Simulation summary

formula	symmetry	system	theory	result	expt.
tetragonal PdCo₂Ti₂	No. 127	-	r²SCAN	a 6.787 Å; unit-cell parameter c 2.882 Å; ρ 8.007 g/cm3; mean nearest-neighbour distance 2.475 Å; minimum distance between any two atoms 2.428 Å	-
Sr2Au4InGa3	P-4m2	-	r²SCAN	a 4.518 Å; unit-cell parameter c 10.87 Å	-
SrCaH2B5O10Cl	P1	-	r²SCAN	a 6.394 Å; cell length b 6.462 Å; unit-cell parameter c 6.601 Å	-
ZnTi₂N MAX phase	-	-	r²SCAN	a 3.003 Å; unit-cell parameter c 13.31 Å	-
tetragonal CrK₂FrO₄	No. 121	-	r²SCAN	a 6.411 Å; unit-cell parameter c 7.863 Å	-
orthorhombic RhIr₂	No. 71	-	r²SCAN	a 2.708 Å; cell length b 3.829 Å; unit-cell parameter c 8.113 Å; ρ 19.24 g/cm3; mean nearest-neighbour distance 2.692 Å; minimum distance between any two atoms 2.692 Å	-
trigonal Pb₂SrTe₃	No. 164	-	HSE06	a 4.655 Å; unit-cell parameter c 11.43 Å; ρ 6.848 g/cm3; mean nearest-neighbour distance 3.285 Å; minimum distance between any two atoms 3.272 Å	-
hexagonal AgSrP	No. 194	As_{P}, site fraction 1/8	r²SCAN	a 4.424 Å; unit-cell parameter c 8.326 Å; average of the 3 shortest interatomic distances from the doping site 2.625 Å; volume change per atom 0.880 %	-
MgZrCo4	F-43m	Sn substituting for Mg, 1 in 4	r²SCAN	a 6.885 Å; average of the 16 shortest interatomic distances from the doping site 2.913 Å; volume change per atom 0.638 %	-
Sn6AsTe3S2	C2/m	Bi substituting for Sn (site 1 of 2), 1 in 18	GGA-PBEsol	a 7.357 Å; cell length b 12.73 Å; unit-cell parameter c 7.387 Å; average of the 6 shortest interatomic distances from the doping site 3.023 Å; volume change per atom 0.781 %	-
triclinic MnCs₃O₃	No. 1	Rb_{Cs} (5-fold site), site fraction 1/12	r²SCAN	a 6.977 Å; cell length b 7.351 Å; unit-cell parameter c 7.328 Å; average of the 5 shortest interatomic distances from the doping site 2.968 Å; volume change per atom -1.383 %	-
rocksalt BaTe	-	-	HSE06	a 7.045 Å; ρ 5.034 g/cm3; mean nearest-neighbour distance 3.522 Å; mean nearest-neighbour (NN) distance of barium for a coordination number of 6 3.522 Å	a = 6.99 Å (powder, X-ray diffraction), density 5.13 g/cm³ (298 K)
rhombohedral FeCrY₂	No. 160	vanadium incorporated on the Cr sublattice, site fraction 1/7	r²SCAN	a 3.740 Å; unit-cell parameter c 22.48 Å; average of the 3 shortest interatomic distances from the doping site 2.216 Å; volume change per atom 0.483 %	-
Sr3SbO6	R-3	Ta substituting for Sr (site 1 of 2), 1 in 12	r²SCAN	a 5.917 Å; unit-cell parameter c 14.42 Å; average of the 6 shortest interatomic distances from the doping site 2.015 Å; volume change per atom -5.679 %	-
monoclinic ordered NbAs₀.₂₅P₀.₇₅	No. 8	Sb_{As} (site 1 of 2), site fraction 1/4	r²SCAN	a 15.38 Å; cell length b 3.398 Å; unit-cell parameter c 12.07 Å; average of the 6 shortest interatomic distances from the doping site 2.698 Å; volume change per atom 1.401 %	-
tetragonal ordered Ge₀.₅Si₀.₅O₂	No. 113	-	r²SCAN	a 4.295 Å; unit-cell parameter c 5.561 Å; ρ 5.332 g/cm3; mean nearest-neighbour distance 1.790 Å; minimum distance between any two atoms 1.774 Å	-
orthorhombic Pb₂MgSSe₂	No. 44	-	r²SCAN	a 4.091 Å; cell length b 5.957 Å; unit-cell parameter c 12.61 Å; ρ 6.794 g/cm3; mean nearest-neighbour distance 2.834 Å; minimum distance between any two atoms 2.651 Å	-
cubic Cu₃Ti₄O₁₂	No. 204	Hf_{Ti}, site fraction 1/8	r²SCAN	a 7.356 Å; average of the 6 shortest interatomic distances from the doping site 2.062 Å; volume change per atom 1.868 %	-
monoclinic Sn₄Al₂Sr₃	No. 12	-	r²SCAN	a 13.22 Å; cell length b 4.518 Å; unit-cell parameter c 9.520 Å	-
cubic Fe₂Gd	No. 227	Al_{Fe}, site fraction 1/16	GGA-PBEsol	a 7.164 Å; average of the 6 shortest interatomic distances from the doping site 2.577 Å; volume change per atom 1.887 %	-
rhombohedral Ga₃N₂P	No. 146	Ge_{Ga} (next to 3 N and 1 P), site fraction 1/12	r²SCAN	a 5.953 Å; unit-cell parameter c 16.69 Å; average of the 4 shortest interatomic distances from the doping site 2.199 Å; volume change per atom 0.970 %	-
GeSi2	Fmmm	In substituting for Ge (next to 2 Ge and 2 Si), 1 in 12	r²SCAN	a 3.898 Å; cell length b 9.449 Å; unit-cell parameter c 29.19 Å; average of the 4 shortest interatomic distances from the doping site 2.579 Å; volume change per atom 1.246 %	-
tetragonal IrRuO₄	No. 109	-	r²SCAN	a 6.338 Å; unit-cell parameter c 6.273 Å; ρ 9.418 g/cm3; mean nearest-neighbour distance 1.947 Å; mean nearest-neighbour (NN) distance of ruthenium for a coordination number of 6 1.971 Å	-
Y4SiPTe2	P2/m	-	r²SCAN	a 7.244 Å; cell length b 4.182 Å; unit-cell parameter c 7.460 Å	-
tetragonal Rb₂N₃I	No. 127	-	HSE06	a 6.343 Å; unit-cell parameter c 8.174 Å; ρ 3.432 g/cm3; mean nearest-neighbour distance 2.273 Å; minimum distance between any two atoms 1.169 Å	-
tetragonal Ni₂RhHf	No. 123	Cu_{Rh}, site fraction 1/8	r²SCAN	a 3.758 Å; unit-cell parameter c 3.799 Å; average of the 12 shortest interatomic distances from the doping site 2.651 Å; volume change per atom -0.635 %	-
ZrIr2Cu	P4/mmm	-	r²SCAN	a 3.992 Å; unit-cell parameter c 3.773 Å	-
rhombohedral AlNiCo₂	No. 160	-	GGA-PBEsol	a 2.562 Å; unit-cell parameter c 47.08 Å; ρ 7.575 g/cm3; mean nearest-neighbour distance 2.447 Å; minimum distance between any two atoms 2.430 Å	-
CrLiRb₂I₆	-	slab model of the (101̄0) surface, roughly 14 angstroms thick, using the ordered phase's crystallographic axes	GGA-PBEsol	a 6.874 Å; cell length b 7.878 Å; mean nearest-neighbour distance 2.917 Å; distance between the outermost atomic planes 11.25 Å	-
orthorhombic HfAg₂Rb₂S₄	No. 21	-	HSE06	a 6.142 Å; cell length b 13.63 Å; unit-cell parameter c 6.114 Å	-
tetragonal AlMoV₄	No. 123	Tl_{Al}, site fraction 1/4	r²SCAN	a 3.094 Å; unit-cell parameter c 8.927 Å; average of the 14 shortest interatomic distances from the doping site 2.882 Å; volume change per atom 2.251 %	-
orthorhombic Cu₃InO₂	No. 64	-	GGA-PBEsol	a 5.849 Å; cell length b 7.359 Å; unit-cell parameter c 8.657 Å; ρ 6.016 g/cm3; mean nearest-neighbour distance 1.929 Å; minimum distance between any two atoms 1.821 Å	-